DFT results

At the PET-OMat-S (machine-learned potential) level, Ga<sub>5</sub>YN<sub>6</sub> in Cm shows a lowest Γ-point phonon frequency excluding acoustic modes (imaginary reported as negative) of 94.27 cm⁻¹.
According to LAK, ThAu in Cmcm has an electronic density of states near the Fermi level (within about 0.2 eV) of 1.053 states/eV per atom and an avg. Fermi velocity v<sub>F</sub> of 3.208 10⁵ m/s.
At the r2SCAN level, ordered NbS<sub>1.5</sub>Se<sub>0.5</sub> in P-3m1 (remark: doubtful) shows an electronic density of states near the Fermi level (within about 0.4 eV) of 0.669 states/eV per atom.
At the PBE+U level, Eu<sub>3</sub>Pt<sub>4</sub>Ge<sub>16</sub> in I4/mmm shows a lattice parameter along the a axis of 6.464 Å and a unit-cell parameter c of 23.43 Å.
At the Tersoff (force field) level, ordered Si<sub>0.5</sub>Ge<sub>0.5</sub> in Pmm2 (+1.5% equibiaxial strain in (001)) shows a lowest Γ-point phonon frequency excluding acoustic modes (imaginary reported as negative) of 88.91 cm⁻¹.
At the r2SCAN level, HfMo<sub>2</sub>N<sub>3</sub> in C2/m shows a lattice parameter along the a axis of 12.47 Å, a lattice constant b of 2.956 Å, a unit-cell parameter c of 7.633 Å, a density ρ of 10.76 g cm⁻³, a nearest-neighbor distance averaged over all atoms of 2.188 Å and a β (conventional cell) of 115.2 degrees.
At the PBE+D3(BJ) level, Hg<sub>4</sub>SSe<sub>2</sub>Te in Amm2 (remark: doubtful: it includes the strain energy of another functional's geometry) shows a ΔE<sub>f</sub> of -0.2 eV atom⁻¹.
At the PBE level, LaRu<sub>3</sub>Si<sub>2</sub> in P6/mmm shows a lattice parameter along the a axis of 5.701 Å, a unit-cell parameter c of 3.593 Å, a density ρ of 8.183 g cm⁻³, a nearest-neighbor distance averaged over all atoms of 2.579 Å, a shortest Ru–neighbor distance in the first coordination shell of 2.436 Å and a longest Ru–X distance (X = first-shell neighbor) of 2.436 Å. As measured, it has a = 5.676, c = 3.558 Å (powder XRD at room temperature).